Calculated properties

neodymium protactinium oxide NdPaO₄ in R3̄m, no. 166 by r2SCANh (remark: without LO-TO splitting) => ω_max(Γ) 629 cm⁻¹
rhodium germanide Rh₅Ge₃ in Pbam, no. 55 by r2SCAN => bulk modulus K 183 GPa
magnesium mercury sulfide Mg₃HgS₄ in P4̄m2, no. 115 by r2SCAN => average volume per atom 23 Å3/atom
Y₁₄N₉S₅ in R3̄m, no. 166 by r2SCAN => formation enthalpy -2.1 eV per atom
Ti-Pt compound TiPt₈ in I4/mmm, no. 139 by r2SCAN => formation enthalpy -0.5 eV per atom
ZnAlON in Pmc2₁, no. 26 by HSE06 => aa component of the lattice thermal conductivity tensor at 300 K (phonon Boltzmann equation, DFT-HSE06) 29.89 W/m·K, b-axis lattice thermal conductivity at 300 K (HSE06, phonon BTE) 23.01 W/m·K, lattice part of the thermal conductivity parallel to c at 300 K (Boltzmann transport theory, HSE06 hybrid DFT) 26.88 W/m·K, phonon mean free path at 50% cumulative lattice thermal conductivity at 300 K (BTE, HSE06) 177.4 nm, mean lattice contribution to the thermal conductivity at 300 K with all elements monoisotopic (Boltzmann equation, HSE06) 27.57 W/m·K, relative weight of the four-phonon channel in the scattering of phonons that carry heat, from HSE06-based Boltzmann transport at 300 K 7.6 %
zirconium molybdenum telluride Zr₆MoTe₂ in P6̄2m, no. 189 by r2SCAN+rVV10 (remark: the magnetic order is undecided) => magnetization M 0.1 μB per atom
yttrium nitride Y₃N₂ in R3̄m, no. 166 by r2SCAN+rVV10 => hyperbolic bandwidth 0.06 eV, chroma in the L*a*b* color space 14, perceptual lightness L* 58, a* 5, color coordinate b* 14, minimum plasma energy over polarizations 1.85 eV
Ba2ThTe4 in Pbam, (010) surface by r2SCAN+rVV10 => surface energy σ 0.5 J/m^2
Co-Ag compound CoAg₃ in P4/nmm, no. 129 by r2SCAN => average volume per atom 16 Å3/atom
rubidium potassium indium arsenide RbK₂InAs₂ in Ibam, no. 72, temperature: 300 by Boltzmann equation in PET-MAD, on a structure that the potential relaxed and DFT didn't => mean phonon thermal conductivity κph at 300 K from the Peierls-Boltzmann equation with a learned interatomic potential 0.52 W/m·K, lattice thermal conductivity (LTC) along the highest-LTC direction, MLFF-based BTE, 300 K 0.59 W/m·K, lattice thermal conductivity along the least conductive direction at 300 K (BTE, machine-learned potential) 0.40 W/m·K, ratio of largest to smallest principal lattice thermal conductivity at 300 K from the phonon Boltzmann equation with a machine-learnt potential 1.46, MLIP-BTE average κ_lat at 300 K with no isotope scattering 0.52 W/m·K, mean frequency-normalised phonon linewidth at 300 K from MLIP-based Boltzmann transport 6.40 %
Co8Sn in I4/mmm by r2SCAN => average volume per atom 12 Å3/atom
(NS₂)(AsF₆) in C2/m, no. 12 by HSE06 => calculated bandgap 3.3 eV
strontium vanadium oxide SrV₂O₆ in C2/m, no. 12 by r2SCAN => average volume per atom 15 Å3/atom; vs observed: SrV2O6 (Pnma): volume 12.49 Å³/atom (diffraction)
CaBeB2O5 in C2 by r2SCAN, of the electrons alone, at long wavelengths => refractive index anisotropy (Δn) 0.105, refractive index 1.684
Ag2Zn3ThTe2O12 in I41/acd by r2SCAN => bulk modulus K 120 GPa